Task: estimate the PBEsol0 result for ordered InP₀.₅As₀.₅ (space group P-4m2, tetragonal).
Answer: theoretical minimum direct band gap 1.032 eV

Q: What does DFT (PBEsol) give for NiSi (space group Pmmn, orthorhombic) (remark: doubtful: it includes the strain energy of another functional's geometry)?
A: The E − E(P213) is -46.49 meV per atom.

Q: What does LAK give for YSc₄InN₆ (space group Cm, monoclinic)?
A: The mh* (harmonic average over directions) is 0.434 m_0.

As measured, CdBi2O6 (P321) has a volume of 13.93 Å³/atom (diffraction).
Q: What does DFT (PBEsol) give for CdBi2O6 (space group C2/m)?
A: The volume per atom is 14.9 A^3/atom.

Task: estimate the HSE06 hybrid DFT result for Pr₂CdTiO₆ (space group Fm-3m, cubic).
Answer: total magnetic moment per atom 0.40 μB per atom

Task: estimate the DFT (PBEsol) result for GdFe₄Al₈ (space group I4/mmm, tetragonal) (ε_biax = -1.6% in the (001) plane).
Answer: total magnetic moment per atom 0.91 μB per atom

Q: What does DFT (PBEsol) give for Cr₂MoCN₂ (space group Amm2, orthorhombic) (at 6 GPa)?
A: The theoretical bandgap is 0.00 eV.

Task: estimate the DFT (PBE) result for a sheet of Sb2S3 (+1% biaxial strain in its plane).
Answer: theoretical minimum direct band gap 1.399 eV

Q: What does DFT (PBE) give for Ba₄HgCdSn₂ (space group R-3m, rhombohedral)?
A: The volume per atom is 38.2 A^3/atom.

Experimentally, WS2 (P63/mmc) has a bulk modulus of 61 GPa.
Q: What does rev-vdW-DF2 give for tungstenite (WS₂) (space group P6₃/mmc, hexagonal)?
A: The incompressibility is 60 GPa.

Task: estimate the r2SCAN meta-GGA result for CuCrTiS4 (space group Imma) (+0.5% biaxial strain in the (100) plane).
Answer: longest Cu bond length in the first coordination shell 2.265 Å and out-of-plane strain ε⊥ for the (100) orientation -0.396 %

Task: estimate the MACE-MPA-0 (machine-learned potential) result for Mg4ZnS5 (space group C2/m) (remark: without LO-TO splitting).
Answer: highest optical phonon frequency at Γ 314 cm-1

Q: What does DFT (PBEsol) give for MnFe₂Co₂Ni₇ (space group Amm2, orthorhombic) ((001) biaxial strain, ε∥ = -3.6%, ε⊥ = 0)?
A: The N(E) within ~0.4 eV of EF is 0.940 states/eV per atom, the spin polarization P close to the Fermi level is -14.96 %, the max. atomic spin moment ms is 2.752 μ_B, the strain energy is 51.54 meV per atom and the mean in-plane stress (negative in compression) is -23.45 GPa.

Task: estimate the DFT (PBEsol) result for ordered GaP₀.₇₅Sb₀.₂₅ (space group R3m, rhombohedral).
Answer: volume per atom 22.1 A^3/atom

Task: estimate the DFT (PBEsol) result for ZrWTaC₃ (space group P3m1, trigonal) (in the TiWTaC₃ lattice).
Answer: N(E) within ~0.2 eV of EF 0.313 states/eV per atom

Task: estimate the MACE-MPA-0 (machine-learned potential) result for Ti₂V₂Si₃Pd (space group Pm, monoclinic) (+1% uniaxial deformation along [001]).
Answer: strain energy 0.374 meV per atom and uniaxial normal stress (compression negative) 0.823 GPa